| Crystal | Symmetry | Case | measured | Method | Remark | Result |
|---|---|---|---|---|---|---|
| LaRu₂GeSi | I4mm, #107 | +2.25% biaxial strain in the (001) plane, other dimensions held | - | PBEsol+DMFT | - | max. long-lived d moment (PM state) 0.013 μB; largest instantaneous d-shell magnetic moment 1.458 μB; quasiparticle mass enhancement 1.081 |
| Mn₂GeCl₆ | C2/m, #12 | spins parallel | - | OFR2 | - | largest atomic spin magnetic moment 4.492 μB |
| Ag₂Li₂TiS₄ | I4̄2m, #121 | +1% uniaxial strain along [001] | - | hybrid DFT (HSE06) | - | calculated electronic band gap 2.97 eV |
| SrPt4Sn | F-43m | - | - | DFT (LDA) | doubtful: it includes the strain energy of another functional's geometry | formation energy -0.56 eV atom⁻¹ |
| CuAuNiSn2 | P3m1 | - | - | DFT (LDA) | - | electronic density of states near the Fermi level (within about 0.2 eV) 0.302 states/eV per atom; Voigt–Reuss–Hill shear modulus 38.84 GPa; polycrystalline Young's modulus (Hill) 105.8 GPa; elastic stiffness c11 179.3 GPa; elastic stiffness c12 113.0 GPa; elastic stiffness c13 83.17 GPa |
| InAl₆Sb₇ | R3, #146 | - | - | DFT (r2SCAN) | - | directionally averaged hole effective mass (harmonic mean) 0.186 mₑ |
| Ag₃PSe₄ | Pmn2₁, #31 | -1.5% biaxial strain in the (001) plane | - | DFT (r2SCAN) | - | directionally averaged hole effective mass (harmonic mean) 0.984 mₑ; total energy per atom referenced to zero strain 2.759 meV per atom; mean biaxial stress (tension positive) -1.171 GPa |
| dinickel boride | I4/mcm, #140 | +1% uniaxial strain along [001], other dimensions held | - | DFT (r2SCAN) | - | electronic density of states near the Fermi level (within about 0.2 eV) 0.581 states/eV per atom; total energy per atom referenced to zero strain 1.040 meV per atom; σ (uniaxial, tension positive) 3.835 GPa |
| B2 strontium monoxide | - | - | SrO (Fm-3m): electron mass 0.77 m_e (polaron, Hall mobility) | DFT (r2SCAN) | - | effective mass of electrons 0.51 mₑ |
| Ge₂ZnO₂Cl₂ | C2/m, #12 | - | - | HLE17 | - | calculated electronic band gap 3.34 eV |
| ZrTa₂SiC₄ | R3m, #160 | - | - | vdW-DF-cx | - | electronic density of states near the Fermi level (within about 0.2 eV) 0.206 states/eV per atom |
| A15 Zr3Au | Pm-3n | -1.5% biaxial strain in the (111) plane | unstrained Zr3Au (Pm-3n): volume 20.64 Å³/atom (diffraction) | PET-OMat-S (machine-learned potential) | - | cell volume per atom 20.9 Å^3/atom |
| fergusonite LaNbO4 | C2/c | - | - | DFT (PBEsol) | doubtful | directionally averaged hole effective mass (harmonic mean) 1.911 mₑ |
| LaCoGa₆ | P4/mmm, #123 | - | - | hybrid DFT (HSE06) | - | bulk elastic modulus 91 GPa |
| Ba₂NiAl | R3m, #160 | - | - | r2SCAN+rVV10 | - | electronic density of states near the Fermi level (within about 0.2 eV) 1.101 states/eV per atom; ⟨vF⟩ 2.752 10⁵ m/s |
| Mg2Y3Al | P-3m1 | - | - | mBEEF | - | formation energy -0.27 eV atom⁻¹ |